Computed values

| Crystal | Space group | experimental value | Theory | Calculated band gap [eV] |
|---|---|---|---|---|
| Y₂CuGe₄O₁₂ | P-1, No. 2 | - | HSE06 | 4.30 |
| LuScO3 | P63cm | - | HSE06 | 4.71 |
| distrontium silicate | Cmc2₁, No. 36 | - | r2SCAN0 | 6.17 |
| BaYCuTe₃ | Cmcm, No. 63 | - | HSE06 | 1.16 |
| CuCoBr₄ | I-4, No. 82 | - | HSE06 | 1.62 |
| CuPt-ordered Ga₂AsP | - | Ga2AsP (alloy, F-43m): band gap 2.0 eV (300 K) | HSE06+D3 | 1.97 |
| pentavanadium octasulfide | C2/m, No. 12 | - | r2SCAN+rVV10 | 0.15 |
| Ti₂CSb | P6₃/mmc, No. 194 | - | r2SCAN | 0.00 |